Calculated properties

MACE-MPA-0 (machine-learned potential) gives Sc₄AlN₅ (space group R3̄m, No. 166) a volume per atom of 10.9 Å3/atom. Measurements on Fe2SiO4 (olivine, Pnma) find an ordered moment of 3.9 μB (for Fe, Fe II site, neutron diffraction). DFT (LDA) gives ahrensite (Fe₂SiO₄) a DOS near EF (about ±0.4 eV) of 0.435 states/eV per atom, a spin polarization P close to the Fermi level of -98.04 % and a largest atomic spin magnetic moment of 3.543 μB. PBEsol+D3 gives In₄NPAs₂ (space group Pm, No. 6) (+2.4% uniaxial strain along [010]) a volume per atom of 24.0 Å3/atom. DFT (PBEsol) gives RuCuAl2 (space group Cmme) a volume per atom of 13.1 Å3/atom. SevenNet-l3i5 (machine-learned potential) gives Ag₂Cu₃Se₄ (space group P4̄3m, No. 215) (-1.6% biaxial strain in the (001) plane) a volume per atom of 22.0 Å3/atom. DFT (PBEsol) gives SnWO₅ (space group I4mm, No. 107) an a of 5.298 Å, a length of lattice vector c of 9.320 Å, a crystal density of 4.856 g/cm^3 and a mean nearest-neighbour distance of 1.860 Å. DFT (PBE) gives GaAlN₂ (space group P3m1, No. 156) (-1.5% uniaxial strain along [0001]) an a of 3.183 Å, a length of lattice vector c of 5.069 Å, a crystal density of 4.658 g/cm^3, a mean nearest-neighbour distance of 1.915 Å, a shortest N–neighbor distance in the first coordination shell of 1.897 Å and a first-shell N bond distance (max.) of 1.971 Å. DFT (PBE) predicts that GeSiO₄ (space group C2, No. 5) has a calculated band-gap energy of 4.22 eV. DFT (LDA) predicts that NaAgAl₂S₄ (space group C2/m, No. 12) (at 1 GPa) has a calculated band-gap energy of 1.86 eV. PET-OMAD-S (machine-learned potential) predicts that InB₄AlSb₆ (space group Cm, No. 8) has a volume per atom of 21.9 Å3/atom. GFN1-xTB (tight binding) predicts that GaB3N2P2 (space group Cm) (remark: without LO-TO splitting) has a highest Γ-point phonon frequency of 873 cm-1. hybrid DFT (HSE06) predicts that Hf₃TiO₈ (space group P4̄3m, No. 215) has a calculated band-gap energy of 5.03 eV. When TiO2 (Pbcn) is measured, the optical gap is 3.18 eV (nanostructure, roughly, taken as an indirect gap, at an unstated temperature, by EELS and diffuse reflectance, on a nanocrystalline powder). GFN1-xTB (tight binding) predicts that TiO₂-II (-1% uniaxial strain along [001]) has a calculated band-gap energy of 2.05 eV. PBE+D3(BJ) gives 1T-HfSe2 (space group P-3m1) a volume per atom of 24.2 Å3/atom. DFT (PBE) predicts that Y₂Mn₂AlB₂ (space group C2/c, No. 15) has a largest atomic spin magnetic moment of 0.000 μB. r²SCAN+D3(BJ) gives CuPt-type Ga₂AsSb (-2.25% biaxial strain in the (0001) plane, other dimensions held) a DOS near EF (about ±0.2 eV) of 0.008 states/eV per atom. DFT (PBEsol) predicts that TiSi₂C₃ (space group P3m1, No. 156) has a volume per atom of 11.2 Å3/atom. DFT (LDA) gives PdNi₉Al₂ (space group P4/mmm, No. 123) (-3% biaxial strain in the (001) plane) (remark: doubtful) a net magnetic moment μ of 0.19 μB/atom. In experiments on CdSe (P63mc), the band gap is 1.74 eV (α, 298 K). HSE06@PBE predicts that wurtzite CdSe (space group P63mc) has a calculated band-gap energy of 1.43 eV. DFT (r2SCAN) gives CaMnCO₄ (space group Ccc2, No. 37) a net magnetic moment μ of 0.00 μB/atom. hybrid DFT (HSE06) gives MnS₂ (space group Fd3̄m, No. 227) (spins alternating (001) planes) a net magnetic moment μ of 0.00 μB/atom. MACE-MPA-0+D3(BJ) (machine-learned potential) predicts that Sn₄S₅Se₃ (space group Cm, No. 8) has a formation energy of -0.50 eV per atom. DFT (r2SCAN) predicts that Zn₂SSe (space group Pmn2₁, No. 31) has a minimum optical phonon frequency ω_min at the Γ point (imaginary modes negative) of 58.36 cm-1, a mean electronic dielectric constant ε∞ of 5.849 and a zero-frequency electronic refractive index (directional average) of 2.419. vdW-DF2 gives NbSi₃C₄ (space group P3m1, No. 156) a DOS near EF (about ±0.2 eV) of 0.318 states/eV per atom. DFT (PBE) predicts that Ce2Pt2CdPb (space group Cm) (+3% biaxial strain in the (001) plane) has an a of 12.68 Å, a b-axis length of 4.670 Å, a length of lattice vector c of 5.283 Å, a crystal density of 10.65 g/cm^3, a mean nearest-neighbour distance of 2.844 Å and a shortest Ce–neighbor distance in the first coordination shell of 2.779 Å. DFT (PBEsol) predicts that Mo₂C (space group Pbcn, No. 60) (+1% biaxial strain in the (001) plane) has a DOS near EF (about ±0.4 eV) of 0.579 states/eV per atom, a strain energy of 4.477 meV/atom and a direction-averaged in-plane stress σip (positive for tension) of 5.504 GPa. PET-OMat-S (machine-learned potential) gives K₆ZnSe₄ (space group P6₃mc, No. 186) (-1.5% biaxial strain in the (0001) plane) a volume per atom of 32.8 Å3/atom. GFN1-xTB (tight binding) gives alpha-Si₃N₄ (space group P31c, No. 159) (+1.6% uniaxial strain along [0001], other dimensions held) a strain energy of 3.086 meV/atom and a tension-positive uniaxial stress of 5.303 GPa. Experimentally, TiSi2 (Fddd) has a volume of 14.14 Å³/atom (diffraction). DFT (PBEsol) gives C54-TiSi₂ a volume per atom of 13.8 Å3/atom. HSEsol gives Cu₂InAlO₄ (space group C2/m, No. 12) a calculated direct band gap of 2.668 eV. MACE-MPA-0 (machine-learned potential) gives PbCa3O4 (space group C2/m) a GH of 57.92 GPa, an E_VRH of 145.3 GPa, a Poisson's ratio νH in the Hill approximation of 0.254, a longitudinal sound velocity vl (polycrystalline) of 5.744 km/s, an aggregate shear-wave velocity VS of 3.298 km/s and a Debye temperature from elastic constants of 439.7 K. DFT (PBE) gives CoNiCu₂ (space group Pmm2, No. 25) a volume per atom of 11.4 Å3/atom.